First-principles data

PbCdBr2I2 [C2/m], +1.12% shear strain between [010] and [001] | PET-OMat-S+D3(BJ) (machine-learned potential) | lowest optical phonon at the zone centre (negative if imaginary): 28.88 cm⁻¹
alpha′-CoFe, -1.2% biaxial strain in the (110) plane | DFT (PBEsol) | lowest optical phonon at the zone centre (negative if imaginary): 251.8 cm⁻¹
ordered Sc0.4Ga0.6N [#44] | PET-MAD-S 1.6 (machine-learned potential) | lowest optical phonon at the zone centre (negative if imaginary): 117.2 cm⁻¹
PdNb2Se6 [#12], on the lattice of PdNb2S6 | rVV10 | lowest optical phonon at the zone centre (negative if imaginary): 69.50 cm⁻¹
TeO2 [Fdd2] | DFT (PBEsol) (remark: doubtful: it relaxed to a cell whose proportions differ from the given one's by over 8%) | lowest optical phonon at the zone centre (negative if imaginary): 138.8 cm⁻¹ | mean electronic relative permittivity: 5.063 | long-wavelength refractive index (mean over directions): 2.250 [measured: TeO2 (alpha, tetragonal paratellurite, P41212): electronic permittivity = 5.38 (single crystal, along c, 300 K, FT-IR reflectance); TeO2 (phase not stated): refractive index = 2.35 (visible)]
IrGe [P63/mmc] | PET-OMAD-S (machine-learned potential) | lowest optical phonon at the zone centre (negative if imaginary): 88.80 cm⁻¹
LaCuGe2 [#166] | HSE06 hybrid DFT | lowest optical phonon at the zone centre (negative if imaginary): 98.03 cm⁻¹
PbSnSe2 [#160] | HSE06 hybrid DFT | lowest optical phonon at the zone centre (negative if imaginary): 41.16 cm⁻¹
2H-gallium phosphide, +1.5% biaxial strain in the (10-10) plane | r²SCAN+D3(BJ)-ATM | lowest optical phonon at the zone centre (negative if imaginary): 83.18 cm⁻¹ | mean electronic relative permittivity: 9.266 | long-wavelength refractive index (mean over directions): 3.044 [measured: unstrained GaP (F-43m): electronic permittivity = 9.07; unstrained GaP (sphalerite, F-43m): refractive index = 3.37]
ordered Mg0.5Hg0.5Te [#115], +1% biaxial strain in the (001) plane | DFT (PBEsol) | lowest optical phonon at the zone centre (negative if imaginary): 30.26 cm⁻¹
Ti2GeN [#166] | HSE06 hybrid DFT | lowest optical phonon at the zone centre (negative if imaginary): 116.7 cm⁻¹
Al3P2As [#156], at 2 GPa | r2SCAN meta-GGA | lowest optical phonon at the zone centre (negative if imaginary): 82.11 cm⁻¹ | mean lattice thermal conductivity at 300 K: 61.74 W/(m K) | lattice thermal conductivity across the c axis at 300 K: 70.14 W/(m K) | lattice thermal conductivity along the c axis at 300 K: 44.94 W/(m K) | mean lattice thermal conductivity at 300 K with a single isotope of each element: 61.74 W/(m K)